According to PBEsol, tetragonal Rb2NiBr5 in I4mm (same cell size and shape as Cs2NiBr5) (remark: without LO-TO splitting) has a top optical phonon of 281 cm⁻¹.
According to r²SCAN, tetragonal AgCuZnGeSe4 in I-4 (remark: without LO-TO splitting) has a top optical phonon of 249 cm⁻¹.
At the MACE-MPA-0 (machine-learned potential) level, orthorhombic V3C2N in Immm (+1.5% (001) biaxial strain, out-of-plane dimension fixed) (remark: without LO-TO splitting) shows a top optical phonon of 651 cm⁻¹.
At the SG4 level, hexagonal tantalum monoarsenide in P-62m (remark: without LO-TO splitting) shows a top optical phonon of 281 cm⁻¹. In experiments on TaAs (I41md), the highest zone-centre phonon is 261 cm⁻¹ (at room temperature, by polarised Raman scattering, on a single crystal).
According to r²SCAN, monoclinic SnSiS2Se2 in C2 (remark: without LO-TO splitting) has a top optical phonon of 524 cm⁻¹.
According to HSE06, tetragonal MgZr2Au3 in P4/mmm (remark: without LO-TO splitting) has a top optical phonon of 226 cm⁻¹.
At the HISS level, tetragonal Mn2Sn in I4/mmm (remark: doubtful; without LO-TO splitting) shows a top optical phonon of 179 cm⁻¹.
According to r2SCAN+D3(BJ), orthorhombic Mg2AlNO2 in Cmc2_1 (remark: without LO-TO splitting) has a top optical phonon of 793 cm⁻¹.
According to PBEsol, CuS in P63mc (+2.4% biaxial strain in the (0001) plane) (remark: without LO-TO splitting) has a top optical phonon of 328 cm⁻¹. As measured, CuS (P63/mmc) has a highest zone-centre phonon of 475 cm⁻¹ (film, Raman spectroscopy).
At the r²SCAN level, ZrAgAl in P-6m2 (+0.75% uniaxial strain along [0001]) (remark: without LO-TO splitting) shows a top optical phonon of 312 cm⁻¹.
At the PBEsol level, high-pressure delta-divanadium pentoxide (+3% shear, axes [001] and [010]) (remark: without LO-TO splitting) shows a top optical phonon of 947 cm⁻¹. As measured, unstrained V2O5 (layered V2O5 (PDF 41-1426), Pmmn) has a highest zone-centre phonon of 996 cm⁻¹ (powder, operando Raman spectroscopy).
According to PET-MAD-S 1.6 (machine-learned potential), orthorhombic ordered Ti0.75Zr0.25Ru in Pmmm (remark: without LO-TO splitting) has a top optical phonon of 268 cm⁻¹.